We ran PBEsol+D3 on Al6P5As [P3m1, no. 156] (at 2 GPa) and found that its theoretical VBM–CBM gap is 1.09 eV.

We ran HSE on a sheet of GaInSe3 and found that its ionisation energy is 6.40 eV.

We ran GGA-PBE on MgZn5O6 [Cm] (+3.6% uniaxial strain along [001]) and found that its hole effective mass (harmonic mean over directions) is 0.560 m₀, its E_strain is 5.267 meV per atom and its stress along the uniaxial loading direction (positive for tension) is 4.035 GPa.

When Mn2PtNi [Pmmm, no. 47] is calculated with r²SCAN (remark: doubtful), the electronic density of states near the Fermi level (within about 0.2 eV) is 1.287 states/eV per atom and the average vF is 2.194 10⁵ m/s.

We ran GGA-PBE on Fe4Co3Pt [Cmmm, no. 65] (+2% uniaxial strain along [010], other dimensions held) and found that its magnetic moment is 2.14 μB/atom.

When Zr2S3Se [P3m1, no. 156] is calculated with PET-OMAD-S+D3(BJ) (machine-learned potential), the lowest optical-branch frequency at the BZ center (negative for an imaginary mode) is 40.63 cm^-1.

When PbSnO3 (Fd-3m) is measured, the volume is 15.39 Å³/atom (diffraction). We ran GGA-PBE on cubic perovskite PbSnO3 [Pm-3m] (started as Pm-3m) and found that its volume per atom is 14.0 Å^3/atom.

When Fe2CoNi [P2/m, no. 10] is calculated with PET-OMat-S (machine-learned potential), the formation energy from the elements is 0.01 eV atom⁻¹.

Measurements on SrTiO3 (Pm-3m) find a shear modulus of 116.8 GPa, a Young's modulus of 285 GPa, a C11 of 315.6 GPa (cubic, single crystal, 298 K), a C12 of 100.64 GPa (cubic, single crystal, 298 K) and a C44 of 123.6 GPa (single crystal, 293 K, ultrasonic). When tausonite (strontium titanate) is calculated with revTPSS, the G_Hill is 117.2 GPa, the Hill Young's modulus EH is 288.7 GPa, the C11 is 344.5 GPa, the C12 is 96.65 GPa and the C44 is 112.9 GPa.

Measurements on unstrained InSb (zincblende, F-43m) find a highest zone-centre phonon of 179.6 cm⁻¹ (300 K, polarized micro-Raman). We ran PBE+D4 on indium antimonide-I (+1% biaxial strain in the (111) plane) (remark: without LO-TO splitting) and found that its ω_max(Γ) is 175 cm^-1.

When FeAg [R-3m] is calculated with GGA-PBE, the theoretical VBM–CBM gap is 0.00 eV.

We ran DFT-LDA on V6CuNi [Pm-3, no. 200] and found that its volume per atom is 12.1 Å^3/atom.